DFT results

- Ti4MoWC4 (space group Pm), +1.5% biaxial strain in the (001) plane, other dimensions held: r²SCAN (remark: without LO-TO splitting) highest phonon wavenumber at q = 0 (without LO–TO splitting) 685 1/cm
- S4Sc3 (space group I4/mmm, No. 139), biaxially strained by +0.8% in the (100) plane: HSE electronic DOS in a window of about ±0.2 eV centered on the Fermi energy 0.222 states/eV per atom, total energy per atom referenced to zero strain 1.759 meV per atom, ⟨σ∥⟩ (tension positive) 1.739 GPa
- As2Nb (space group C2/m, No. 12), biaxially strained by +1.5% in the (001) plane: optPBE-vdW total energy per atom referenced to zero strain 6.346 meV per atom, ⟨σ∥⟩ (tension positive) 3.607 GPa
- HfTa2W3 (space group P-3m1): PET-OMat-S (machine-learned potential) enthalpy of formation 0.04 eV per atom
- CuNiTi4 (space group P4/mmm, No. 123): r²SCAN electronic DOS in a window of about ±0.2 eV centered on the Fermi energy 0.630 states/eV per atom, Drude plasma energy ħω_p averaged over directions 3.576 eV, in-plane Drude plasma frequency 4.019 eV, unscreened plasma frequency along c 2.462 eV, product of resistivity and electron mean free path, averaged over directions 14.40 10⁻¹⁶ Ω m², resistivity–mean free path product in the basal plane 11.03 10⁻¹⁶ Ω m²
- P2Te (space group P21/m): r²SCAN+D3(BJ) average distance from the Te site to its 2 nearest neighbors 2.525 angstrom
- C2Cr2Sr (space group I4/mmm, No. 139), biaxially strained by +1% in the (001) plane: PET-OMat-S (machine-learned potential) wavenumber of the lowest-lying optical phonon at the Brillouin zone centre (negative if imaginary) -39.03 1/cm
- Pt3Zn (space group Cmmm): rev-vdW-DF2 volume 15.0 Å³ per atom [experiment: Pt3Zn (Pm-3m): volume 14.75 Å³/atom (diffraction)]
- CuGaHf (space group P-6m2, No. 187): GGA-PBEsol enthalpy of formation -0.44 eV per atom
- AgCu2Zn (space group P4mm, No. 99): HSE calculated energy gap 0.00 eV
- wurtzite CdS (space group P63mc, No. 186): GGA-PBEsol (remark: without LO-TO splitting) highest phonon wavenumber at q = 0 (without LO–TO splitting) 296 1/cm [experiment: CdS (F-43m): highest zone-centre phonon 246 cm⁻¹ (film, 4.1 nm, 100 K, in situ resonant Raman)]
- AlAuS2 (space group I-42d, No. 122): mBEEF hole conductivity effective mass (directional harmonic mean) 0.862 m0